| Formula | Space group | Theory | Remark | Result | measured |
|---|---|---|---|---|---|
| Tl3NpSb3S8 | R-3m | r²SCAN+rVV10 | - | hole eff. mass (ab plane) 0.40 m_0; hole effective mass along c 0.46 m_0 | - |
| NaZnSbS3 | P21/m | r²SCAN+rVV10 | - | average volume per atom 26 Å³/atom | - |
| FeRhIr2 | C2/m | r²SCAN | - | maximum spin moment within an atomic sphere 3.23 μB | - |
| CuO<sub>4</sub>S | C2/c, No. 15 | r²SCAN | - | average volume per atom 13 Å³/atom | CuO4S (Pnma): volume 11.27 Å³/atom (100 K, diffraction) |
| LaLi<sub>2</sub>PuSe<sub>4</sub> | P2/m, No. 10 | r²SCAN+rVV10 | - | calculated minimum direct band gap 0.91 eV; calculated E<sub>g</sub>^SOC 0.76 eV | - |
| MoScTi<sub>2</sub> | P4/mmm, No. 123 | r²SCAN | - | plasma frequency 3.48 eV; v<sub>F</sub>,rms 3.16 ×10⁵ m/s; resistivity–mean free path product (ρλ) 13.3 ×10⁻¹⁶ Ω m²; lowest Drude plasma frequency 3.13 eV; largest intraband plasma frequency 3.64 eV; product of bulk resistivity and mean free path (ρ<sub>0λ</sub>) along the optimal axis 11.9 ×10⁻¹⁶ Ω m² | - |
| CuF<sub>5</sub>Fe | P-1, No. 2 | r²SCAN+U | - | formation energy per atom -2.3 eV atom⁻¹ | - |
| Sc4Ni3Ga | R-3m | r²SCAN | - | reflectivity at 450 nm 43 %; reflectivity at 550 nm 36 %; reflectivity at 633 nm 37 %; reflectivity at 650 nm 37 % | - |
| Ag6SF5 | C2/m | r²SCAN | - | EFG V<sub>zz</sub> (S) 4.56 ×10²¹ V/m²; asymmetry parameter η of the S EFG tensor 0.68; S quadrupolar coupling constant C<sub>Q</sub> (absolute value) 7.65 MHz; highest zero-field quadrupole resonance frequency of the S nuclei 4.11 MHz | - |
| Ga<sub>3</sub>Mg<sub>3</sub>Pd<sub>2</sub>Pt | P-62m, No. 189 | r²SCAN | - | reflectivity at 450 nm 71 %; reflectivity at 550 nm 80 %; reflectivity at 633 nm 80 %; reflectivity at 650 nm 80 % | - |
| Co<sub>2</sub>MgO<sub>8</sub>V<sub>2</sub> | Pm, No. 6 | HSE | - | calculated minimum direct band gap 3.68 eV | - |
| Pm2GaSbO7 | Imma | r²SCAN shifted to the HSE06 gap | 4f levels left out | direct absorption onset at α = 1 μm⁻¹ 4.39 eV; calculated offset of the absorption onset above the band gap 0.28 eV; direct absorption onset at α = 10 μm⁻¹ 5.40 eV; 589 nm absorption coefficient due to k-conserving transitions 0.00 per μm; maximum theoretical PV efficiency for a 0.5-micrometer-thick absorber (direct absorption only) 0.0 % | - |